| Formula | Space group | Case | expt. | Method | Remark | Calculated smallest direct gap [eV] |
|---|---|---|---|---|---|---|
| linnaeite (Co3S4) | - | - | - | HSE06+D3 | - | 2.18 |
| B6Ca | Pm-3m | - | band gap 1.0 eV (at X point, approximate, ARPES) | HSE06+D3 | - | 0.33 |
| CoHoO3 | Pnma | DFT+U geometry obtained with the r2SCAN functional | - | LC-ωPBE | 4f levels left out | 8.41 |
| orthorhombic I | Cmce | - | band gap 1.3 eV | PBE0 | - | 2.81 |
| LiAlSi2O6 | C2/c | - | - | r2SCAN0 | - | 9.06 |
| KAg11V4O16 | Pbca | - | - | r2SCAN0 | - | 3.25 |
| chalcopyrite As2CdSi | - | structure relaxed at the r²SCAN level | band gap 1.6 eV | hybrid DFT (HSE06) | - | 1.43 |
| elpasolite AgCl6Cs2In | - | r2SCAN+rVV10 optimized structure | - | GLLB-SC | - | 2.46 |
| cubic ILi | - | - | band gap 6.0 eV | LAK | - | 5.25 |
| Cu2ZnSiS4 | Pmn21 | on the r2SCAN structure | smallest direct gap 3.32 eV (wurtz-stannite, 300 K) | HSE06 with spin-orbit coupling | - | 2.67 |
| marcasite-type OsSb2 | - | - | - | HSE06, corrected for spin-orbit coupling | - | 1.42 |
| CdCl2-type I2Ni | R-3m | - | I2Ni (P-3m1): band gap 2.03 eV (film, 1 layer, 2 K, scanning tunnelling spectroscopy) | BEEF-vdW | - | 0.73 |